r2SCAN+D3(BJ) gives NbW (space group Fd-3m, no. 227) a ΔH_f of -0.07 eV atom⁻¹.

rSCAN gives Nb2MoZn (space group P4/mmm, no. 123) (-1.5% uniaxial strain along [110]) (remark: doubtful) an average band velocity magnitude at E_F of 4.260 10⁵ m/s.

HSE06 predicts that Co2RhNi3Zn6 (space group Immm, no. 71) has a ΔH_f of -0.10 eV atom⁻¹.

rigid-ion Morse (force field) predicts that NiGeO3 (space group R-3, no. 148) (remark: without LO-TO splitting) has a highest optical phonon frequency at Γ of 869 cm-1.

PBEsol gives YZrZn4 (space group F-43m, no. 216) (on the lattice of YZrAl4) a lowest Γ-point phonon frequency excluding acoustic modes (imaginary reported as negative) of 93.28 cm-1.

r²SCAN predicts that NbAu4 (space group I4/m, no. 87) has a lowest Γ-point phonon frequency excluding acoustic modes (imaginary reported as negative) of 76.97 cm-1.

r2SCAN+D3(BJ)-ATM gives ordered HfS1.5Se0.5 (space group C2/m, no. 12) a ΔH_f of -1.80 eV atom⁻¹.

HSE06 predicts that Zn3MoO6 (space group R-3) (remark: without LO-TO splitting) has a highest optical phonon frequency at Γ of 845 cm-1.

HSE06 gives BaInSi2Ge (space group Imm2, no. 44) a mean atomic volume of 24.4 Å^3/atom.

HSE06 gives BaGa2Se2Te2 (space group Cccm) an electron band mass of 0.34 m_e.

PBEsol gives CrCo2Ga (space group I4/mmm, no. 139) a net magnetization of 0.75 Bohr magnetons per atom. When CrCo2Ga (Fm-3m) is measured, the saturation moment per atom is 0.7525 μB.

PET-OMAD-S (machine-learned potential) predicts that SrPt4Ag (space group F-43m) has a G_Hill of 65.66 GPa, a Young's modulus E in the Hill approximation of 172.2 GPa, a stiffness matrix element C11 of 224.1 GPa, a stiffness matrix element C12 of 116.1 GPa, a stiffness matrix element C44 of 74.84 GPa and a largest normal-mode wavenumber at the simulation cell's Brillouin-zone center of 233.5 cm-1.

PET-OMat-S (machine-learned potential) predicts that Mg2Zn3CdS2Se4 (space group P1) (-1.5% biaxial strain in the (100) plane) has a total energy per atom referenced to zero strain of 3.552 meV/atom and a mean in-plane stress σ_∥ (positive = tensile) of -1.561 GPa.

r²SCAN predicts that Ti2MoAl3 (space group Cmmm, no. 65) has an EPC constant λ of 0.428 and a conduction-electron mean free path at 300 K of 5.661 nm.

CHGNet 0.3.0 (machine-learned potential) gives InAl2BN4 (space group P-42m, no. 111) (+3% biaxial strain in the (001) plane) a total energy per atom referenced to zero strain of 11.58 meV/atom and a mean in-plane stress σ_∥ (positive = tensile) of 5.746 GPa.

rev-vdW-DF2 predicts that ZrAu2Ga (space group Fm-3m) (remark: doubtful) has an average band velocity magnitude at E_F of 7.192 10⁵ m/s.

rev-vdW-DF2 gives AlBN2 (space group Cm) (at 3 GPa) a calculated minimum direct energy gap of 3.489 eV.

HSE06 predicts that PdP2 (space group C2/c, no. 15) (-2.4% uniaxial strain along [001]) has a calculated minimum direct energy gap of 1.567 eV, a total energy per atom referenced to zero strain of 9.818 meV/atom and a uniaxial stress σ (positive in tension) of -7.741 GPa.

r²SCAN gives CaSnO3 (space group R-3) (+2% biaxial strain in the (0001) plane) a strain along the (0001) plane normal of -1.695 %.

r²SCAN predicts that Cu3Sn (space group I4/mmm) has an in-plane ρλ product of 9.177 10⁻¹⁶ Ω m² and a c-axis resistivity–mean free path product of 9.858 10⁻¹⁶ Ω m².

HISS predicts that ordered Sr0.2Ca0.8O (space group C2/m, no. 12) (-0.8% biaxial strain in the (001) plane) has a calculated minimum direct energy gap of 6.310 eV.

PBEsol predicts that AgGaSnSe4 (space group I-4, no. 82) has a lowest Γ-point phonon frequency excluding acoustic modes (imaginary reported as negative) of 47.52 cm-1.

WC gives BaSrMnWO6 (space group F-43m, no. 216) a net magnetization of 0.50 Bohr magnetons per atom.

r²SCAN predicts that SnPb3Ge4 (space group P3m1, no. 156) has a ΔH_f of 0.21 eV atom⁻¹.